* AlInN2 (P3m1): DFT (PBEsol) mean atomic volume 13 Å³/atom
* 10H-silicon carbide (P3m1, #156), +2% uniaxial strain along [1-100], other dimensions held: PBE0@PBE theoretical lowest direct bandgap 4.739 eV [observed: unstrained SiC (cubic, F-43m): smallest direct gap 6.0 eV (300 K)]
* ZrMoN2 (P-6m2): MACE-MPA-0 (machine-learned potential) lowest optical phonon frequency at Γ (imaginary shown as negative) 161.3 1/cm
* Mo3WS6Se2 (Pm, #6): PBE+D3(BJ) (remark: doubtful) conduction-band effective mass 0.67 m_e
* AuHf (Pm-3m, #221), on the lattice of HfCu: DFT (r2SCAN) DOS within ~0.2 eV of EF 0.980 states/eV per atom, average electron speed at the Fermi level 4.961 10⁵ m/s
* HgCu3NiCo3 (P-6m2, #187): LAK (remark: doubtful: it includes the strain energy of another functional's geometry) formation enthalpy 0.4 eV/atom
* wurtzite magnesium telluride, -2.4% biaxial strain in the (0001) plane: DFT (LDA) mean atomic volume 32 Å³/atom [observed: unstrained MgTe (P63mc): volume 33.00 Å³/atom (diffraction)]
* bismuth niobate (I-4m2, #119), at 5 GPa: DFT (PBE) theoretical E_gap 1.0 eV [observed: BiNbO4 (phase not stated) at ambient pressure: band gap 2.6 eV]
* GaInN2 (P63mc, #186), at 2 GPa: DFT (PBE) mean atomic volume 13 Å³/atom
* Ag3Se2 (P-421m, #113): LAK DOS within ~0.2 eV of EF 0.890 states/eV per atom
* GaInHgSe4 (Aem2, #39), at 2 GPa: DFT (PBEsol) mean atomic volume 25 Å³/atom
* ZnCdI4, 2D slab: hybrid DFT (HSE06) ionization potential (IP) 6.8 eV
* BST50 (Amm2, #38), at 4 GPa: DFT (PBEsol) lattice parameter along the a axis 7.806 Å, lattice constant b 5.529 Å, cell length c 5.531 Å, calculated density 5.796 g cm⁻³, average nearest-neighbour interatomic distance 2.083 Å, minimum first-shell coordination distance d_min of Sr 2.700 Å
* palladium diselenide (Pa-3, #205), -1% uniaxial strain along [111]: PET-MAD-S 1.6 (machine-learned potential) mean atomic volume 20 Å³/atom [observed: unstrained PdSe2 (Pbca): volume 21.20 Å³/atom (diffraction)]
* Zn2Li4SiGeO8 (Pm, #6): DFT (r2SCAN) conduction-band effective mass 0.43 m_e
* TiO2-II (Pbcn), +2% biaxial strain in the (100) plane: GFN1-xTB (tight binding) direction-averaged hole mass mh (harmonic mean) 1.290 m_e, energy difference ΔE with respect to the unstrained lattice 6.808 meV per atom, mean biaxial stress (tension positive) 5.826 GPa [observed: unstrained TiO2 (anatase, I41/amd): hole mass 0.8 m_e (298 K)]